DFT results

In1 Mg1 Ni2 in #123 by PET-OMat-S (machine-learned potential) -> Voigt–Reuss–Hill shear modulus 37.00 GPa, isotropic Young's modulus in the Voigt–Reuss–Hill (VRH) scheme 99.54 GPa, ΔE relative to Fm-3m 16.24 meV atom⁻¹, Poisson's ratio (Voigt–Reuss–Hill average) 0.345, polycrystalline longitudinal sound velocity 4.655 km/s, transverse wave speed cT in a polycrystalline solid 2.263 km/s
Ta1 Zn2 in #139 by DFT (r2SCAN) -> electrical resistivity at 300 K 9.7 uOhm cm
Co1 Ni3 Rh2 Ti2 in #69 by DFT (PBEsol) -> average DOS within approximately ±0.4 eV of the Fermi level 0.886 states/eV per atom, spin polarisation near the Fermi level -21.72 %, Voigt–Reuss–Hill shear modulus 113.4 GPa, isotropic Young's modulus in the Voigt–Reuss–Hill (VRH) scheme 290.6 GPa, maximum zone-centre phonon frequency ω_max of the modelled cell 285.9 cm⁻¹, maximum site-projected spin moment 0.877 μ_B
ordered Cd0.2Zn0.8Se0.2Te0.8 in #160, (10-10)-plane biaxial strain: +1.2% by PET-MAD-S 1.6 (machine-learned potential) -> mean atomic volume 29.0 Å^3/atom
S1 Se1 W1 in #187, shear strain of +3.6% between the [1-100] and [0001] directions by HSE06+D3 -> computed lowest direct band-gap energy E_dir 1.343 eV, strain energy 1.043 meV atom⁻¹, shear stress τ 0.453 GPa; vs experimental value: S1 Se1 W1 (alloy, P63/mmc): optical gap = 1.77 eV (1 layer, micro-photoluminescence peak)
Al1 Nb1 O4 in #65 by MACE-MPA-0 (machine-learned potential) (remark: without LO-TO splitting) -> highest Γ-point phonon frequency 781 cm⁻¹
barium monoferrite (BaFe2S4) by hybrid DFT (HSE06) -> mean atomic volume 24.1 Å^3/atom
Ag2 Cu2 La1 Lu1 Zn6 in #44, (010)-plane biaxial strain: +0.8% by HSEsol -> mean atomic volume 17.3 Å^3/atom
F6 Sn1 Sr1 in #225 by SevenNet-0 (machine-learned potential) (remark: without LO-TO splitting) -> highest Γ-point phonon frequency 585 cm⁻¹
Pb1 S1 Se2 Te1 Zn3 in #6 by hybrid DFT (HSE06) -> computed bandgap energy 1.79 eV
Ca2 Fe1 O6 Zr1 in #225 by DFT (PBEsol) -> magnetization M 0.20 μ_B/atom
F5 K1 O1 Rb2 Zr1 in #107 by r2SCAN+D3(BJ)-ATM -> min. optical phonon freq. at Γ (imag. as negative) -73.72 cm⁻¹, ε∞ (isotropic average) 2.176, orientationally averaged refractive index in the long-wavelength limit 1.475, ne − no 0.047
Au1 In5 Y1 in #123 by DFT-LDA -> mean atomic volume 23.1 Å^3/atom
Ag1 In1 Zn1 in #129 by DFT (r2SCAN) -> average DOS within approximately ±0.2 eV of the Fermi level 0.254 states/eV per atom, isotropically averaged Drude plasma energy 7.287 eV, ωp (basal plane) 7.776 eV, Drude plasma energy ħω_p along the c axis 6.194 eV, bulk resistivity × MFP, directional mean 11.49 10⁻¹⁶ Ω m², (ρλ)_ab 10.14 10⁻¹⁶ Ω m²
ordered Mg0.5Zn0.25Cd0.25Te in #6 by DFT (r2SCAN) -> formation energy per atom -0.80 eV per atom
Hf1 Mg1 Pt1 Zn1 in #216, (001)-plane biaxial strain: -0.75% by TM -> mean atomic volume 16.5 Å^3/atom